Calculated properties

crystal	space group	system	functional	remark	result	measured
AgLi3Cl3Br	I4mm	-	DFT (PBE)	-	lowest optical phonon at the zone centre (negative if imaginary) 44.37 cm⁻¹; mean electronic relative permittivity 3.354	-
TaTiBa2O6	P4/mmm	-	DFT (PBE)	-	volume 14 Å³ per atom	-
GeSnSeTe	P4/mmm	-	PET-MAD-S 1.6 (machine-learned potential)	-	lowest optical phonon at the zone centre (negative if imaginary) -121.2 cm⁻¹	-
MoW2S4Se2	P3m1	uniaxial strain ∥ [0001]: -1%	PET-OMat-S+D3(BJ) (machine-learned potential)	-	volume 18 Å³ per atom	-
ZrHfSi2O8	C222	-	DFT (PBE)	-	energy of formation -2.9 eV per atom	-
NaAsF6	R-3	-	r2SCAN meta-GGA	-	mean electron mass 0.78 electron masses	-
NbTaO5	P2/m	ε_biax = +1.2% in the (001) plane	r2SCAN meta-GGA	-	volume 18 Å³ per atom	-
Bi2O2Se	I4/mmm	on the lattice of Y2O2Se	PW91	-	theoretical smallest direct gap 1.618 eV	-
zinc tin nitride	P3m1	-	revPBE+D3(BJ)	-	shear modulus (Hill average) 49.47 GPa; Young's modulus (Hill average) 131.3 GPa; elastic constant C11 205.8 GPa; elastic constant C12 104.2 GPa; elastic constant C13 75.25 GPa; elastic constant C33 217.2 GPa	-
Ta3HfSi4	Pmmn	-	DFT (PBE)	-	density of states within about 0.4 eV of the Fermi level 0.422 states/eV per atom	-
Ni2CoFe3	C2/m	+2% strain along [001], no Poisson relaxation	PET-OMat-S (machine-learned potential)	-	energy relative to the unstrained cell 4.082 meV/atom; uniaxial stress, positive in tension 5.509 GPa	-
CoCuAl3	P3m1	-1% biaxial strain in the (11-20) plane	DFT (PBEsol)	-	strain normal to the (11-20) plane 0.586 %	-
GaScMgO4	R3m	-	DFT (PBEsol)	without LO-TO splitting	top optical phonon 662 cm⁻¹	-
bcc indium	-	-	revPBE+SOC	-	density of states within about 0.2 eV of the Fermi level 0.471 states/eV per atom; mean Fermi velocity 14.40 10⁵ m/s	-
copper chromium disulfide	R3m	-	DFT (PBEsol)	-	largest spin moment on one atom 2.816 μB	ordered moment 2.37 μB (for Cr, by neutron diffraction)
cubic perovskite PbSnO3	Pm-3m	at 9 GPa	BLYP	-	volume 14 Å³ per atom	PbSnO3 (Fd-3m) at ambient pressure: volume 15.39 Å³/atom (diffraction)
PbGe2C	P3m1	-3% biaxial (0001) strain at constant perpendicular cell length	rev-vdW-DF2	doubtful	energy relative to the unstrained cell 26.08 meV/atom	-
MgSr3HF7	Amm2	-	HSE06@PBE	-	theoretical smallest direct gap 5.856 eV	-
GaIn3TeSe3	P3m1	uniaxial strain ∥ [11-20]: +2%	MACE-MPA-0+D3(BJ) (machine-learned potential)	-	volume 30 Å³ per atom	-
AlInO3	R3c	-	DFT (PBE)	-	elastic constant C33 239.5 GPa; elastic constant C44 84.00 GPa	-
ordered In0.8Al0.2As	R3m	-	DFT (PBEsol)	-	bulk modulus 58 GPa	-
CdI2-type hafnium diselenide	-	-	optB88-vdW	-	lowest optical phonon at the zone centre (negative if imaginary) 102.1 cm⁻¹	-
VW	Cmmm	+2% biaxial strain in the (001) plane, other dimensions held	DFT (PBEsol)	-	density of states at the Fermi level 0.942 states/eV per atom; mean Fermi velocity 4.791 10⁵ m/s; energy relative to the unstrained cell 20.19 meV/atom; mean in-plane stress, positive in tension 10.74 GPa	-
alpha-NaFeO2-type sodium indate	R-3m	-	DFT (PBE)	-	lattice constant a 3.287 Å; lattice constant c 16.66 Å; density 5.428 g/cm³; mean distance to the nearest neighbour 2.297 Å	a = 3.235 Å (rhombohedral delafossite, hexagonal setting)